| Formula | Symmetry | System | Theory | Calculated band gap [eV] | observed |
|---|---|---|---|---|---|
| double perovskite Ba2ScSbO6 | - | (001) in-plane biaxial strain of +0.75% | DFT-PBEsol | 3.44 | unstrained Ba2ScSbO6 (Fm-3m): band gap = 4.2 eV (powder, diffuse reflectance) |
| ordered In0.75Al0.25As | Amm2 | keeping the In3AlP4 lattice | hybrid DFT (HSE06) | 1.51 | - |